* V5WN6 (space group P-62m): DFT-PBEsol volume per atom 8.7 Å3/atom
* potassium silver phosphide (K3Ag3P2) (space group R-3m): DFT-r2SCAN volume per atom 26.4 Å3/atom
* B2 VRu, biaxially strained by +2% in the (110) plane: DFT-r2SCAN volume per atom 13.6 Å3/atom; vs observed: unstrained VRu (Pm-3m): volume 13.37 Å³/atom (diffraction)
* Cd5HgSe4Te2 (space group P3m1), +4.5% uniaxial strain along [11-20]: Stillinger-Weber (force field) volume per atom 30.3 Å3/atom
* 2H-WSe2 (space group P63/mmc), at 0.5 GPa: r2SCAN+D3(BJ) volume per atom 20.3 Å3/atom; vs observed: WSe2 (P63/mmc) at ambient pressure: volume 20.15 Å³/atom (diffraction)
* Cd4Zn3S5Te2 (space group R3m), biaxially strained by +1% in the (0001) plane: DFT-PBEsol volume per atom 25.0 Å3/atom
* indium bismuthide (space group P4/nmm): DFT-PBEsol volume per atom 29.2 Å3/atom; vs observed: volume 29.88 Å³/atom (diffraction)
* Ta2NiAl3 intermetallic (space group P63/mmc): r2SCAN+rVV10 volume per atom 14.5 Å3/atom
* tin cobalt germanide (SnCoGe) (space group F-43m): PET-OMat-S (machine-learned potential) volume per atom 17.4 Å3/atom
* sodium copper sulfide (NaCuS) (space group P4/nmm): PET-OMAD-S (machine-learned potential) volume per atom 16.3 Å3/atom
* ordered Al0.375In0.625 (space group Amm2): PET-MAD-S 1.6 (machine-learned potential) volume per atom 22.3 Å3/atom
* Pb5Se4Te (space group I4/mmm): PET-MAD-S 1.6 (machine-learned potential) volume per atom 30.8 Å3/atom